According to a learned potential, on a structure that the potential relaxed and DFT didn't, CuZrO<sub>3</sub> (copper zirconate) (Imm2, No. 44) has a V<sub>MLIP</sub> (MLIP-relaxed geometry, not DFT-relaxed) of 11.64 Å3/atom, a formation energy from a machine-learning potential on its own relaxed structure without DFT relaxation of -2.442 eV atom⁻¹ and a MLIP energy above competing phases (MLIP-relaxed structure, no DFT relaxation) of 148 meV atom⁻¹.

According to a learned potential, on a structure that the potential relaxed and DFT didn't, Mn<sub>2</sub>Pd<sub>2</sub>B (P4/mmm, No. 123) has a V<sub>MLIP</sub> (MLIP-relaxed geometry, not DFT-relaxed) of 13.92 Å3/atom, a formation energy from a machine-learning potential on its own relaxed structure without DFT relaxation of -0.110 eV atom⁻¹ and a MLIP energy above competing phases (MLIP-relaxed structure, no DFT relaxation) of 343 meV atom⁻¹.

At the a learned potential, on a structure that the potential relaxed and DFT didn't level, BiRh<sub>3</sub>S<sub>6</sub> (Cmcm, No. 63) shows a V<sub>MLIP</sub> (MLIP-relaxed geometry, not DFT-relaxed) of 18.03 Å3/atom, a formation energy from a machine-learning potential on its own relaxed structure without DFT relaxation of -0.370 eV atom⁻¹ and a MLIP energy above competing phases (MLIP-relaxed structure, no DFT relaxation) of 153 meV atom⁻¹.

At the a learned potential, on a structure that the potential relaxed and DFT didn't level, Be<sub>2</sub>BNO<sub>6</sub> (C2, No. 5) shows a V<sub>MLIP</sub> (MLIP-relaxed geometry, not DFT-relaxed) of 10.35 Å3/atom, a formation energy from a machine-learning potential on its own relaxed structure without DFT relaxation of -2.012 eV atom⁻¹ and a MLIP energy above competing phases (MLIP-relaxed structure, no DFT relaxation) of -15 meV atom⁻¹.

At the a learned potential, on a structure that the potential relaxed and DFT didn't level, LiB2C5N (Pnma) shows a V<sub>MLIP</sub> (MLIP-relaxed geometry, not DFT-relaxed) of 8.56 Å3/atom, a formation energy from a machine-learning potential on its own relaxed structure without DFT relaxation of -0.361 eV atom⁻¹ and a MLIP energy above competing phases (MLIP-relaxed structure, no DFT relaxation) of 91 meV atom⁻¹.

At the a learned potential, on a structure that the potential relaxed and DFT didn't level, Ag<sub>3</sub>V<sub>4</sub>O<sub>12</sub> (C2, No. 5) shows a V<sub>MLIP</sub> (MLIP-relaxed geometry, not DFT-relaxed) of 14.10 Å3/atom, a formation energy from a machine-learning potential on its own relaxed structure without DFT relaxation of -1.736 eV atom⁻¹ and a MLIP energy above competing phases (MLIP-relaxed structure, no DFT relaxation) of 66 meV atom⁻¹.

According to a learned potential, on a structure that the potential relaxed and DFT didn't, LiPtSn (P63/mmc) has a V<sub>MLIP</sub> (MLIP-relaxed geometry, not DFT-relaxed) of 16.86 Å3/atom, a formation energy from a machine-learning potential on its own relaxed structure without DFT relaxation of -0.632 eV atom⁻¹ and a MLIP energy above competing phases (MLIP-relaxed structure, no DFT relaxation) of 3 meV atom⁻¹.

At the a learned potential, on a structure that the potential relaxed and DFT didn't level, CaCl2 (Fm-3m) shows a V<sub>MLIP</sub> (MLIP-relaxed geometry, not DFT-relaxed) of 24.57 Å3/atom, a formation energy from a machine-learning potential on its own relaxed structure without DFT relaxation of -2.738 eV atom⁻¹ and a MLIP energy above competing phases (MLIP-relaxed structure, no DFT relaxation) of 35 meV atom⁻¹. Measurements on CaCl2 (Pnnm) find a volume of 28.09 Å³/atom (diffraction) and a formation enthalpy of -795.1 kJ/mol (298 K, Kubaschewski thermochemical tables).

At the a learned potential, on a structure that the potential relaxed and DFT didn't level, TiW<sub>4</sub>SiB<sub>2</sub> (I4/mcm, No. 140) shows a V<sub>MLIP</sub> (MLIP-relaxed geometry, not DFT-relaxed) of 12.41 Å3/atom, a formation energy from a machine-learning potential on its own relaxed structure without DFT relaxation of -0.439 eV atom⁻¹ and a MLIP energy above competing phases (MLIP-relaxed structure, no DFT relaxation) of 11 meV atom⁻¹.

According to a learned potential, on a structure that the potential relaxed and DFT didn't, Na4CuO3 (Cm) has a V<sub>MLIP</sub> (MLIP-relaxed geometry, not DFT-relaxed) of 13.23 Å3/atom.

At the a learned potential, on a structure that the potential relaxed and DFT didn't level, Ni6Pd9Te2 (I4mm) shows a V<sub>MLIP</sub> (MLIP-relaxed geometry, not DFT-relaxed) of 15.05 Å3/atom, a formation energy from a machine-learning potential on its own relaxed structure without DFT relaxation of -0.102 eV atom⁻¹ and a MLIP energy above competing phases (MLIP-relaxed structure, no DFT relaxation) of 68 meV atom⁻¹.

At the a learned potential, on a structure that the potential relaxed and DFT didn't level, ScFeC (P4<sub>2</sub>/mmc, No. 131) shows a V<sub>MLIP</sub> (MLIP-relaxed geometry, not DFT-relaxed) of 13.09 Å3/atom, a formation energy from a machine-learning potential on its own relaxed structure without DFT relaxation of -0.252 eV atom⁻¹ and a MLIP energy above competing phases (MLIP-relaxed structure, no DFT relaxation) of 160 meV atom⁻¹.

According to a learned potential, on a structure that the potential relaxed and DFT didn't, Bi<sub>2</sub>ZrO<sub>5</sub> (Pbcn, No. 60) has a V<sub>MLIP</sub> (MLIP-relaxed geometry, not DFT-relaxed) of 15.74 Å3/atom, a formation energy from a machine-learning potential on its own relaxed structure without DFT relaxation of -2.099 eV atom⁻¹ and a MLIP energy above competing phases (MLIP-relaxed structure, no DFT relaxation) of 68 meV atom⁻¹.

At the a learned potential, on a structure that the potential relaxed and DFT didn't level, Ni<sub>2</sub>Al (I4/mmm, No. 139) shows a V<sub>MLIP</sub> (MLIP-relaxed geometry, not DFT-relaxed) of 11.37 Å3/atom, a formation energy from a machine-learning potential on its own relaxed structure without DFT relaxation of -0.452 eV atom⁻¹ and a MLIP energy above competing phases (MLIP-relaxed structure, no DFT relaxation) of 78 meV atom⁻¹.

According to a learned potential, on a structure that the potential relaxed and DFT didn't, Mo<sub>2</sub>CoAs<sub>3</sub> (Pnma, No. 62) has a V<sub>MLIP</sub> (MLIP-relaxed geometry, not DFT-relaxed) of 15.33 Å3/atom, a formation energy from a machine-learning potential on its own relaxed structure without DFT relaxation of -0.221 eV atom⁻¹ and a MLIP energy above competing phases (MLIP-relaxed structure, no DFT relaxation) of 110 meV atom⁻¹.

According to a learned potential, on a structure that the potential relaxed and DFT didn't, LiScSi (F-43m, No. 216) has a V<sub>MLIP</sub> (MLIP-relaxed geometry, not DFT-relaxed) of 20.32 Å3/atom, a formation energy from a machine-learning potential on its own relaxed structure without DFT relaxation of -0.393 eV atom⁻¹ and a MLIP energy above competing phases (MLIP-relaxed structure, no DFT relaxation) of 181 meV atom⁻¹.

According to a learned potential, on a structure that the potential relaxed and DFT didn't, RbYMgS<sub>3</sub> (Cmcm, No. 63) has a V<sub>MLIP</sub> (MLIP-relaxed geometry, not DFT-relaxed) of 26.21 Å3/atom, a formation energy from a machine-learning potential on its own relaxed structure without DFT relaxation of -1.961 eV atom⁻¹ and a MLIP energy above competing phases (MLIP-relaxed structure, no DFT relaxation) of 72 meV atom⁻¹.

At the a learned potential, on a structure that the potential relaxed and DFT didn't level, VNiSn (F-43m, No. 216) shows a V<sub>MLIP</sub> (MLIP-relaxed geometry, not DFT-relaxed) of 16.51 Å3/atom, a formation energy from a machine-learning potential on its own relaxed structure without DFT relaxation of -0.130 eV atom⁻¹ and a MLIP energy above competing phases (MLIP-relaxed structure, no DFT relaxation) of 136 meV atom⁻¹.

According to a learned potential, on a structure that the potential relaxed and DFT didn't, Zr<sub>5</sub>Os<sub>3</sub>C (P4/mmm, No. 123) has a V<sub>MLIP</sub> (MLIP-relaxed geometry, not DFT-relaxed) of 17.02 Å3/atom, a formation energy from a machine-learning potential on its own relaxed structure without DFT relaxation of -0.604 eV atom⁻¹ and a MLIP energy above competing phases (MLIP-relaxed structure, no DFT relaxation) of 43 meV atom⁻¹.

At the a learned potential, on a structure that the potential relaxed and DFT didn't level, Ni<sub>3</sub>Pd<sub>6</sub>B (P-3, No. 147) shows a V<sub>MLIP</sub> (MLIP-relaxed geometry, not DFT-relaxed) of 12.85 Å3/atom, a formation energy from a machine-learning potential on its own relaxed structure without DFT relaxation of -0.099 eV atom⁻¹ and a MLIP energy above competing phases (MLIP-relaxed structure, no DFT relaxation) of 44 meV atom⁻¹.

At the a learned potential, on a structure that the potential relaxed and DFT didn't level, Zn3As2 (I-42d) shows a V<sub>MLIP</sub> (MLIP-relaxed geometry, not DFT-relaxed) of 20.06 Å3/atom, a formation energy from a machine-learning potential on its own relaxed structure without DFT relaxation of -0.175 eV atom⁻¹ and a MLIP energy above competing phases (MLIP-relaxed structure, no DFT relaxation) of 44 meV atom⁻¹. As measured, Zn3As2 (Pn-3m) has a volume of 19.61 Å³/atom (diffraction). As measured, Zn3As2 (phase not stated) has a formation enthalpy of -32 kcal/mol, or -0.278 eV/atom (298 K).

According to a learned potential, on a structure that the potential relaxed and DFT didn't, Ba<sub>2</sub>YSc<sub>2</sub>AlO<sub>8</sub> (Pmc2<sub>1</sub>, No. 26) has a V<sub>MLIP</sub> (MLIP-relaxed geometry, not DFT-relaxed) of 13.79 Å3/atom, a formation energy from a machine-learning potential on its own relaxed structure without DFT relaxation of -3.594 eV atom⁻¹ and a MLIP energy above competing phases (MLIP-relaxed structure, no DFT relaxation) of 72 meV atom⁻¹.

At the a learned potential, on a structure that the potential relaxed and DFT didn't level, CoPd<sub>5</sub>AlS<sub>2</sub> (I-4m2, No. 119) shows a V<sub>MLIP</sub> (MLIP-relaxed geometry, not DFT-relaxed) of 14.96 Å3/atom, a formation energy from a machine-learning potential on its own relaxed structure without DFT relaxation of -0.469 eV atom⁻¹ and a MLIP energy above competing phases (MLIP-relaxed structure, no DFT relaxation) of 65 meV atom⁻¹.

At the a learned potential, on a structure that the potential relaxed and DFT didn't level, Li<sub>3</sub>WO<sub>5</sub>H (P-1, No. 2) shows a V<sub>MLIP</sub> (MLIP-relaxed geometry, not DFT-relaxed) of 9.27 Å3/atom, a formation energy from a machine-learning potential on its own relaxed structure without DFT relaxation of -2.172 eV atom⁻¹ and a MLIP energy above competing phases (MLIP-relaxed structure, no DFT relaxation) of 47 meV atom⁻¹.